Computed values

At the vdW-DF3-opt2 level, perovskite NaMnF3 shows an orientation-averaged shear modulus G of 26.3 GPa, a polycrystalline Young's modulus E of 69.6 GPa, an isotropic Poisson ratio ν of 0.322, a second-order elastic constant C11 of 119 GPa, a second-order elastic constant C12 of 45.4 GPa and a second-order elastic constant C13 of 54.0 GPa. According to OFR2, alpha-Ti in No. 194 has a longitudinal sound speed cl of 6.48 km s⁻¹, a transverse speed of sound of 3.46 km s⁻¹ and a ΘD of 448 K. Measurements on it find a longitudinal speed of sound of 6100 m/s (typical value), a transverse speed of sound of 3.12 km/s and a Debye temperature of 420 K (hcp, determined near 4 K). At the PBE+U level, cubic TlMnCl3 shows a bulk modulus B of 32 GPa. According to rVV10, orthorhombic WTe2 has a magnetic moment per atom of 0.00 μB/atom. At the r2SCAN+D3 level, rock-salt YS in No. 225 shows an a of 5.498 Å. In experiments on it, a = 5.487 Å (diffraction). According to r2SCAN0, orthorhombic Cd1 Cs1 Se3 Y1 in No. 63 (using the r2SCAN-rVV10 relaxed structure) has a calculated smallest direct band-gap energy Eg,dir of 4.13 eV. When it is measured, the optical gap is 2.54 eV (for light along the 11.1 Å axis, at an unstated temperature, by optical absorption, on a single crystal). At the revTPSS level, D024 HfPd3 shows an a of 5.587 Å and a cell length c of 9.159 Å. Measurements on it find a = 5.606, c = 9.211 Å (TiNi3 type). At the revTPSS level, monazite-type SrSeO4 shows an a of 6.892 Å, a b-axis lattice constant of 7.409 Å, a cell length c of 8.700 Å and a beta of 126.69 °. Experiment gives it b = 7.34 Å (single crystal, single-crystal X-ray diffraction, on the paper's own axes).